A neutral Al-site vacancy (V_Al) (site 3 of 3) in Al3ScO6 (R3, no. 146) (40-atom cell) was studied in r2SCANh, where its calculated widest DOS gap near the Fermi level E_F equals 5.061 eV, its calculated energy gap between occupied and unoccupied states equals 0.616 eV, its total magnetic moment per cell equals 3 μB and its largest atomic spin magnetic moment equals 0.509 μB.
Within HSEsol, ZnHgSeTe (P3m1, no. 156) is found to have a calculated widest DOS gap near the Fermi level E_F of 0.583 eV and a calculated energy gap between occupied and unoccupied states of 0.583 eV.
Within PBE, a neutral Se-site vacancy (V_Se) in Zn3S2Se (R3m, no. 160) (24-atom cell) is found to have a calculated widest DOS gap near the Fermi level E_F of 1.349 eV and a calculated energy gap between occupied and unoccupied states of 1.349 eV.
A Ga-for-Si substitution (Ga_Si) (site 2 of 2) in α-trisilicon tetranitride (1 in 12) was studied in PBE, where its calculated widest DOS gap near the Fermi level E_F equals 4.504 eV and its calculated energy gap between occupied and unoccupied states equals 0.000 eV. Experimentally, undoped Si3N4 (P31c) has an optical gap of 5.6 eV (powder, diffuse reflectance edge).
Within HSE06, T2-Al2MgC2 is found to have a calculated widest DOS gap near the Fermi level E_F of 2.590 eV and a calculated energy gap between occupied and unoccupied states of 2.590 eV.
Within PBE, a F-for-O substitution (F_O) in monoclinic caustic soda (P21/m, no. 11) (1 in 8) is found to have a calculated widest DOS gap near the Fermi level E_F of 1.858 eV and a calculated energy gap between occupied and unoccupied states of 0.000 eV.
Within HSE06, an Al-for-Sn substitution (Al_Sn) in vacancy-ordered double perovskite cesium chlorostannate (Fm-3m, no. 225) (1 in 4) is found to have a calculated widest DOS gap near the Fermi level E_F of 3.327 eV, a calculated energy gap between occupied and unoccupied states of 0.475 eV, a total magnetic moment per cell of 1 μB and a largest atomic spin magnetic moment of 0.129 μB. Measurements on undoped Cs2SnCl6 (vacancy-ordered double perovskite, Fm-3m) find a band gap of 3.9 eV.
Within PBEsol0, a neutral Ge-site vacancy (V_Ge) in phenacite-type trigermanium tetranitride (28-atom cell) (remark: doubtful) is found to have a calculated widest DOS gap near the Fermi level E_F of 2.046 eV.
Within PBE+D3(BJ), a Sb-for-Sn substitution (Sb_Sn) in Sn2GeSiO8 (C2, no. 5) (1 in 4) is found to have a calculated widest DOS gap near the Fermi level E_F of 1.428 eV and a calculated energy gap between occupied and unoccupied states of 0.224 eV.
Within B3LYP, ZrMg4N4 (P-43m, no. 215) is found to have a calculated widest DOS gap near the Fermi level E_F of 4.158 eV and a calculated energy gap between occupied and unoccupied states of 4.158 eV.
Within r2SCANh, ordered Ge1.5Si1.5N4 (R3, no. 146) is found to have a calculated widest DOS gap near the Fermi level E_F of 4.222 eV and a calculated energy gap between occupied and unoccupied states of 4.222 eV.
Within HSE06, a neutral Nb vacancy (5-fold site) in a sheet of Nb2O5 (28-atom cell) (remark: doubtful) is found to have a calculated widest DOS gap near the Fermi level E_F of 2.164 eV.